Compound, Space group, Case, Functional, Remark, Highest zone-center phonon [cm-1], measured
CuNaC₂, "P4/mmm, tetragonal", -, MACE-MPA-0 (machine-learned potential), without LO-TO splitting, 1886, -
ZnHg₂MgSe₄, "R3m, rhombohedral", using the MgHg₂ZnS₄ cell parameters, r²SCAN, without LO-TO splitting, 357, -
2H-silicon carbide, -, sheared by +1.2% between the [11-20] and [1-100] axes, r²SCAN, without LO-TO splitting, 848, "unstrained SiC (3-layer polytype, F-43m): highest zone-centre phonon = 795 cm⁻¹ (Raman)"
AlBN₂, "P-4m2, tetragonal", (001) in-plane biaxial strain of +2%, r²SCAN, without LO-TO splitting, 1055, -
MoYN₃, "Ama2, orthorhombic", "+1.5% biaxial strain in (010), no Poisson relaxation", r²SCAN, without LO-TO splitting, 917, -
Zn₄MgS₃Te₂, "Imm2, orthorhombic", -, r²SCAN, without LO-TO splitting, 355, -
In₂LaGe₂, "P-3m1, trigonal", -, MACE-MPA-0 (machine-learned potential), without LO-TO splitting, 168, -
PtN₂O₂, "R-3m, rhombohedral", at 3 GPa, SevenNet-l3i5+D3(BJ) (machine-learned potential), without LO-TO splitting, 2452, -
PtHf₂S₂Se₄, "P3m1, trigonal", -, rVV10, without LO-TO splitting, 300, -
InPdNb₃Hf, "P1, triclinic", -, PBEsol, without LO-TO splitting, 228, -
Zn3HgS2Se2, R3m, -, SevenNet-0 (machine-learned potential), without LO-TO splitting, 288, -
CuV₂, "P2₁/m, monoclinic", -, r²SCAN, without LO-TO splitting, 276, -
HgMn₂SeTe₂, "Cm, monoclinic", -, r²SCAN, not the ground state; without LO-TO splitting, 208, -
Sr₂SiS₄, "Ama2, orthorhombic", -, r²SCAN, without LO-TO splitting, 533, -
HgF (mercury(I) fluoride), "I4/mmm, tetragonal", at 4 GPa, r²SCAN+D3(BJ), without LO-TO splitting, 336, -
MoW₄C₅, "Amm2, orthorhombic", -, PBEsol, without LO-TO splitting, 687, -
AcAg2BS4, I222, "-3.6% uniaxial strain along [100], other dimensions held", HSE06, without LO-TO splitting, 675, -
AlGaPAs, "R3m, rhombohedral", uniaxially strained by -2% along [0001], HSE06, without LO-TO splitting, 446, -
Rb₂KCsTe₂, "P-3m1, trigonal", -, PBEsol, without LO-TO splitting, 109, -
Zr₂CaSO₈, "Cmmm, orthorhombic", -, PBEsol, doubtful: two programs disagree under PBEsol; without LO-TO splitting, 825, -
NbSi₂ (niobium disilicide), "Cmcm, orthorhombic", -, MACE-MPA-0 (machine-learned potential), without LO-TO splitting, 359, -
CuNiSr₂Sb₂, "P-6m2, hexagonal", "+2.4% biaxial strain in (0001), no Poisson relaxation", HSE06, without LO-TO splitting, 173, -
Bi₃InAg₄Sb₄, "Pm, monoclinic", -, PBEsol, without LO-TO splitting, 149, -
ZnRu₂Ce₂, "Immm, orthorhombic", -, MACE-MPA-0 (machine-learned potential), without LO-TO splitting, 229, -